[r2SCAN] ZrAu2Al in No. 71: DOS near E_F (about ±0.4 eV) = 0.310 states/eV per atom
[N12] ordered Sr0.5Ca1.5Ag3Al in No. 160: DOS near E_F (about ±0.4 eV) = 0.513 states/eV per atom
[HSE06] PtMn in No. 123, under uniaxial strain of -0.8% in the [001] direction (remark: doubtful: the run may have ended in a false, metastable or unconverged electronic or spin state): DOS near E_F (about ±0.4 eV) = 0.238 states/eV per atom, highest phonon frequency at q = 0 for the cell used in the calculation = 226.8 cm^-1, maximum site-projected spin moment = 4.408 μB [lab value: unstrained PtMn (P4/mmm): ordered moment 4.3 μB (powder, for Mn, 295 K, neutron diffraction)]
[optB88-vdW] Ge3Se4 in No. 55: DOS near E_F (about ±0.4 eV) = 0.261 states/eV per atom
[HSE06] AlCu in No. 65: DOS near E_F (about ±0.4 eV) = 0.249 states/eV per atom
[r2SCAN] Y3LuAl4 in No. 229: DOS near E_F (about ±0.4 eV) = 0.392 states/eV per atom, highest phonon frequency at q = 0 for the cell used in the calculation = 289.3 cm^-1, formation energy referenced to the Pm-3m phases of YAl and LuAl = 6.785 meV per atom
[r2SCAN+SOC] K2AuBrCl3 in Amm2 (remark: doubtful: a missing or small moment may come from starting with too little spin, or none): DOS near E_F (about ±0.4 eV) = 0.333 states/eV per atom
[BEEF-vdW] TaPt2Se2S3Te in No. 8: DOS near E_F (about ±0.4 eV) = 0.316 states/eV per atom, formation energy referenced to the Cm phases of TaPt2Se5Te and TaPt2S5Te = -29.35 meV per atom
[BLYP] Cd3Sn3BiAs2Sb3 in No. 8: DOS near E_F (about ±0.4 eV) = 0.181 states/eV per atom
[optB86b-vdW] Ni2AgAl3 in No. 10: DOS near E_F (about ±0.4 eV) = 0.316 states/eV per atom
[rev-vdW-DF2] ordered Pd3AuMg1.5Cd0.5 in No. 107, keeping the Pd6Au2Zn3Cd lattice: DOS near E_F (about ±0.4 eV) = 0.249 states/eV per atom
[r2SCAN] HfAgZn2 in Immm: DOS near E_F (about ±0.4 eV) = 0.379 states/eV per atom
[PBEsol+D3(BJ)] ordered Al0.75In0.25Te in No. 221: DOS near E_F (about ±0.4 eV) = 0.374 states/eV per atom, highest phonon frequency at q = 0 for the cell used in the calculation = 175.4 cm^-1, formation energy referenced to the Fm-3m phases of InTe and AlTe = 31.49 meV per atom
[r2SCAN] SnPbGe7Si in No. 8: DOS near E_F (about ±0.4 eV) = 0.048 states/eV per atom, highest phonon frequency at q = 0 for the cell used in the calculation = 358.2 cm^-1, formation energy referenced to the Imm2 phases of Sn2Ge7Si and Pb2Ge7Si = 1.049 meV per atom
[PBEsol] ordered Hf0.5Zr0.5Pt2Ni in No. 139: DOS near E_F (about ±0.4 eV) = 0.338 states/eV per atom, G_VRH = 112.2 GPa, E_Hill = 290.2 GPa, highest phonon frequency at q = 0 for the cell used in the calculation = 219.9 cm^-1, formation energy referenced to the P4/mmm phases of HfPt2Ni and ZrPt2Ni = 0.757 meV per atom, Poisson's ratio ν_H in the Hill approximation = 0.294
[r2SCAN+rVV10] Fe3Ni3Zn2C2 in No. 69: DOS near E_F (about ±0.4 eV) = 0.632 states/eV per atom, spin polarization near the Fermi level = -25.49 %, maximum site-projected spin moment = 2.404 μB, formation energy referenced to the Pm-3m phases of Fe3ZnC and Ni3ZnC = -6.076 meV per atom
[r2SCAN+D3(BJ)-ATM] Sr2AgSn in No. 5: DOS near E_F (about ±0.4 eV) = 0.621 states/eV per atom
[rVV10] WTiMo2Te8 in No. 25: DOS near E_F (about ±0.4 eV) = 0.494 states/eV per atom
[PBEsol] W4V2CN5 in No. 156, keeping the Nb4V2CN5 lattice: DOS near E_F (about ±0.4 eV) = 0.514 states/eV per atom
[r2SCAN+rVV10] ordered HgSi0.5Ge0.5Te in No. 6: DOS near E_F (about ±0.4 eV) = 0.285 states/eV per atom, highest phonon frequency at q = 0 for the cell used in the calculation = 238.5 cm^-1, formation energy referenced to the P3m1 phases of HgGeTe and HgSiTe = 0.321 meV per atom
[r2SCAN] Hf2AlGe2 in No. 12: DOS near E_F (about ±0.4 eV) = 0.368 states/eV per atom, highest phonon frequency at q = 0 for the cell used in the calculation = 376.6 cm^-1
[PBEsol] PtPbSe in Pca21, on the lattice of PtSnSe: DOS near E_F (about ±0.4 eV) = 0.174 states/eV per atom
[r2SCAN+rVV10] V2CrMoPt8 in No. 69 (remark: not the ground state; doubtful): DOS near E_F (about ±0.4 eV) = 0.689 states/eV per atom, spin polarization near the Fermi level = 10.69 %, maximum site-projected spin moment = 2.768 μB
[LDA] BaAu2Si2 in No. 69: DOS near E_F (about ±0.4 eV) = 0.389 states/eV per atom
[PBEsol] AuPbBi in No. 216 (remark: doubtful): DOS near E_F (about ±0.4 eV) = 0.374 states/eV per atom
[LDA] Al2InP3 in No. 182: DOS near E_F (about ±0.4 eV) = 0.310 states/eV per atom, formation energy referenced to the P63/mmc phases of AlP and InP = 77.15 meV per atom
[HSE06] W5Mo in No. 65: DOS near E_F (about ±0.4 eV) = 0.356 states/eV per atom
[vdW-DF3-opt2] Ti3NbN in No. 221: DOS near E_F (about ±0.4 eV) = 0.690 states/eV per atom
[r2SCAN+SOC] ordered Hf0.8Zr0.2S1.8Te0.2 in No. 156, under uniaxial strain of +3% in the [11-20] direction: DOS near E_F (about ±0.4 eV) = 0.182 states/eV per atom
[r2SCAN] Sc2HfIr3 in No. 10: DOS near E_F (about ±0.4 eV) = 0.366 states/eV per atom
[LDA] Ga5AlPSb5 in No. 156, keeping the Ga5AlPAs5 lattice: DOS near E_F (about ±0.4 eV) = 0.070 states/eV per atom
[LDA] LiMgAu2 in No. 65: DOS near E_F (about ±0.4 eV) = 0.272 states/eV per atom